First-principles data

rMS-RPBEl run on Co2Ti2Y [I4/mmm, #139] finished: electronic DOS in a window of about ±0.4 eV centered on the Fermi energy = 0.825 states/eV per atom
r2SCAN run on orthorhombic cadmium diphosphide finished: length of lattice vector a = 9.936 Å, b lattice parameter = 5.434 Å, c-axis length = 5.197 Å; vs expt.: a = 9.9, b = 5.408, c = 5.171 Å (diffraction, on the paper's own axes)